| Compound | Symmetry | Case | Method | E_vac − E_VBM [eV] | experiment |
|---|---|---|---|---|---|
| TlCdInBr₆ | P312, no. 149 | (112̄0) surface plane, 14.0 Å film | r2SCAN+SOC | 7.26 | - |
| CdZn4S2Te3 | Cm | (010) surface, 8.3 Å film | r2SCAN+D3(BJ)-ATM | 5.78 | - |
| hexagonal trisodium phosphide | - | (101̄0) surface plane, 4.3 Å film | PBEsol | 2.27 | - |
| BaTaRhO₆ | P312, no. 149 | (112̄0) surface plane, 5.3 Å film | LDA | 5.81 | - |
| SrPdTe | I4₁md, no. 109 | (110) surface plane, 18.8 Å film | PBEsol | 3.65 | - |
| K4InBr5 | I4/m | (001) surface, 13.1 Å film | PBEsol+D3 | 5.13 | - |
| ordered Ba₀.₈Ca₀.₂Te | R3̄m, no. 166 | (112̄0) surface plane, 4.8 Å film | PBEsol | 4.46 | - |
| BaZnTiSe₄ | - | thin (100)-oriented layer, about 12 Å thick (on the ordered crystal's own axes) | TM | 5.84 | - |
| HfPt₂S₆ | R3̄, no. 148 | 2D sheet, 3 layers | optB88-vdW | 6.26 | - |
| GaAl₂P₃ | P31m, no. 157 | (101̄0) surface plane, 5.8 Å film | r2SCAN+D3(BJ)-ATM | 5.97 | - |
| HgZnSSe | P222₁, no. 17 | (110) surface plane, 8.1 Å film | r²SCAN | 5.91 | - |
| calcium metastannate (CaSnO₃) | R3̄, no. 148 | (112̄0) surface plane, 11.0 Å film | BLYP | 5.85 | CaSnO3 (Pnma): ionisation energy = 8.305 eV (film, 12 nm, in situ UPS) |